First-principles data

Within HSE, InGa2AlP4 in I-42m is found to have a formation energy per atom of -0.51 eV/atom.
Zn2SnSiN4 in I-4 (biaxially strained by +2% in the (001) plane) was studied in r²SCAN+D3(BJ) (remark: without LO-TO splitting), where its highest optical phonon frequency at Γ equals 793 cm-1.
Within GGA-PBEsol, MgCd2HgTe4 in Amm2 is found to have a B_0 of 40 GPa.
La7GaO12 in P1 was studied in SevenNet-l3i5 (machine-learned potential), where its Voigt–Reuss–Hill shear modulus equals 35.91 GPa, its Young's modulus (Voigt–Reuss–Hill average) equals 95.14 GPa, its highest Γ-point phonon frequency of the simulation cell equals 554.4 cm-1, its ν (Hill average) equals 0.325, its longitudinal sound velocity v_l (polycrystalline) equals 4.703 km/s and its speed of sound (shear waves, polycrystal) equals 2.397 km/s.
Pd2AgGa in I4/mmm was studied in RPA@r²SCAN, where its formation energy per atom equals -0.43 eV/atom.
Zr2N2Se in P63/mmc (biaxially strained by +1% in the (0001) plane) was studied in HISS, where its atomic volume equals 15.2 Å^3/atom.
Ni4Au in C2/m (cell parameters taken from Pt4Au) was studied in PBEsol+SOC, where its total magnetic moment per atom equals 0.56 μ_B/atom.
carbon diselenide in R-3c was studied in HSE06+D3(BJ), where its atomic volume equals 28.4 Å^3/atom.
ordered In0.2Al0.8P in Imm2 was studied in r²SCAN, where its lowest q = 0 optical phonon frequency ν_opt (minus sign if imaginary) equals 77.69 cm-1, its mean phonon thermal conductivity κ_ph at a temperature of 300 K equals 30.32 W/m·K and its mean phonon thermal conductivity κ_ph at 300 K, excluding phonon-isotope scattering equals 30.36 W/m·K.
AgAlSnTe4 in I-4 was studied in r²SCAN (remark: doubtful), where its average electronic part of the relative permittivity equals 9.334, its mean phonon thermal conductivity κ_ph at a temperature of 300 K equals 2.239 W/m·K, its basal-plane (⊥ c) lattice thermal conductivity at T = 300 K equals 2.073 W/m·K, its c-axis κ_lat at 300 K equals 2.571 W/m·K, its mean phonon thermal conductivity κ_ph at 300 K, excluding phonon-isotope scattering equals 2.263 W/m·K and its isotropically averaged refractive index n(λ → ∞) equals 3.055.
BaCaW2O8 in I-4m2 was studied in GGA-PBEsol, where its electron effective mass equals 1.08 m0.
NbIrCuAl in F-43m was studied in HSE, where its calculated energy gap equals 0.57 eV.
MgZn2S2Se in P3m1 (biaxially strained by +0.5% in the (0001) plane) was studied in PET-OMat-S (machine-learned potential), where its strain energy per atom equals 0.409 meV atom⁻¹ and its mean in-plane stress (negative in compression) equals 0.581 GPa.
Within Stillinger-Weber (force field), wurtzite cadmium telluride (remark: without LO-TO splitting) is found to have a highest optical phonon frequency at Γ of 170 cm-1. When CdTe (F-43m) is measured, the highest zone-centre phonon is 141 cm⁻¹ (Raman scattering).
ScVF6 in Fm-3m was studied in r²SCAN+SOC, where its total magnetic moment per atom equals 0.25 μ_B/atom.
TaRhPb in F-43m was studied in HSE, where its calculated E_g (direct) equals 2.101 eV.